DFT (PBEsol) run on rutile-type ZrO2, at 6 GPa finished: average volume per atom = 12 Å³/atom; vs measured: ZrO2 (P21/c) at ambient pressure: volume 11.88 Å³/atom (diffraction)
DFT (PBEsol) run on Y2PbSnO6 (space group R-3, #148) finished: average volume per atom = 15 Å³/atom
PET-OMAD-S (machine-learned potential) run on Mg2AuAg (space group I-4m2) finished: average volume per atom = 17 Å³/atom
DFT (r2SCAN) run on RhPb2 (space group Fm-3m, #225) finished: average volume per atom = 24 Å³/atom; vs measured: RhPb2 (I4/mcm): volume 21.64 Å³/atom (diffraction)
DFT (PBEsol) run on Lu3C2 (space group P-3m1, #164) finished: average volume per atom = 18 Å³/atom
DFT (PBEsol) run on Cs2SnBrCl3I2 (space group Fmm2), +1% biaxial strain in the (100) plane finished: average volume per atom = 36 Å³/atom
rigid-ion Morse (force field) run on SrCu2O2 (space group I41/amd) (remark: doubtful: it relaxed to a cell whose proportions differ from the given one's by over 8%) finished: average volume per atom = 14 Å³/atom
DFT (r2SCAN) run on CdAlSbS (space group R3m, #160) finished: average volume per atom = 27 Å³/atom
DFT (r2SCAN) run on Al4BAs5 (space group R3m, #160) finished: average volume per atom = 21 Å³/atom
r²SCAN+SOC run on Au4Cd2Sn3BiSb2 (space group I-42m, #121) finished: average volume per atom = 25 Å³/atom
hybrid DFT (HSE06) run on antiperovskite Ca3SnO (space group Pm-3m, #221) finished: average volume per atom = 22 Å³/atom; vs measured: volume 22.59 Å³/atom (diffraction)
DFT (PBEsol) run on SrCa3Sn2O8 (space group Pm, #6) finished: average volume per atom = 13 Å³/atom
DFT (r2SCAN) run on ordered Mg0.6Hg0.4Te (space group R3m, #160), at 4 GPa finished: average volume per atom = 32 Å³/atom
PET-OMat-S (machine-learned potential) run on LiIrGa2 (space group Fm-3m, #225) finished: average volume per atom = 14 Å³/atom; vs measured: volume 13.53 Å³/atom (diffraction)
DFT (PBEsol) run on CoSc2 (space group I4/mcm) finished: average volume per atom = 18 Å³/atom; vs measured: volume 19.04 Å³/atom (diffraction)
DFT (PBEsol) run on gamma′-Ni3Al finished: average volume per atom = 11 Å³/atom
DFT (r2SCAN) run on Rb2SiCl6 (space group Fm-3m, #225) finished: average volume per atom = 27 Å³/atom
DFT (PBEsol) run on YRh2GeAs (space group I4mm) finished: average volume per atom = 17 Å³/atom
r²SCAN+rVV10 run on ottemannite Sn2S3 (space group Pnma) finished: average volume per atom = 24 Å³/atom; vs measured: volume 23.28 Å³/atom (diffraction)
DFT (PBEsol) run on ZrInSe (space group P4/nmm, #129) finished: average volume per atom = 21 Å³/atom
r²SCAN+D3(BJ)-ATM run on Sc3Ti3Ru2Al4 (space group I4/mmm, #139) finished: average volume per atom = 17 Å³/atom
GFN1-xTB (tight binding) run on Bi2TeSe2 (space group C2/m, #12) finished: average volume per atom = 27 Å³/atom; vs measured: Bi2TeSe2 (R-3m): volume 29.43 Å³/atom (diffraction)
DFT (r2SCAN) run on bcc Nb, -0.75% uniaxial strain along [001] finished: average volume per atom = 18 Å³/atom; vs measured: unstrained Nb (Im-3m): volume 17.98 Å³/atom (diffraction)
DFT (r2SCAN) run on DyCoSi3 (space group I4mm, #107) finished: average volume per atom = 15 Å³/atom